optB88-vdW gives Ca1 Ir1 Rh1 in Imma (remark: doubtful: it includes the strain energy of another functional's geometry) a formation energy of -0.55 eV/atom.
GFN1-xTB (tight binding) gives paraguanajuatite (dibismuth triselenide) (-1.5% uniaxial strain along [0001]) a volume of 25.5 Å³/atom. Experiment gives unstrained Bi2Se3 (R-3m) a volume of 28.38 Å³/atom (diffraction).
PET-OMat-S (machine-learned potential) gives Ga1 In1 N6 Sc4 in Cm a volume of 13.6 Å³/atom.
PET-OMat-S (machine-learned potential) predicts that Mn1 V2 in I4/mmm (-1% biaxial strain in the (110) plane) has an energy relative to the unstrained cell of 2.534 meV/atom and a mean in-plane stress, positive in tension of -3.319 GPa.
DFT-HSE06 gives C1 Si3 Sn2 in Imm2 a theoretical band gap of 0.00 eV.
r²SCAN+rVV10 gives InGeCrF6 in P3 (+1.5% uniaxial strain along [11-20]) (remark: doubtful) a lowest optical phonon at the zone centre (negative if imaginary) of 56.18 cm⁻¹.
DFT-r2SCAN predicts that Al4 N3 P1 in P3m1 (remark: without LO-TO splitting) has a highest zone-center phonon of 780 cm-1.
PET-OMat-S (machine-learned potential) predicts that Pt1 S7 Se1 Sn3 in R3m has a bulk modulus of 40 GPa.
HSE06+D3 gives As2 S2 Se1 in R-3m (on the lattice of Sb2S2Se) a theoretical smallest direct gap of 1.272 eV.
CHGNet 0.3.0 (machine-learned potential) predicts that tungsten diarsenide in C2/m (-1% biaxial strain in the (001) plane) (remark: without LO-TO splitting) has a highest zone-center phonon of 233 cm-1.
N12 gives Cu2 Ge1 Sr1 in R-3m (remark: without LO-TO splitting) a highest zone-center phonon of 224 cm-1.
PET-OMAD-S (machine-learned potential) gives Hf1 Si6 Ta1 Ti1 in P2 a bulk modulus of 150 GPa.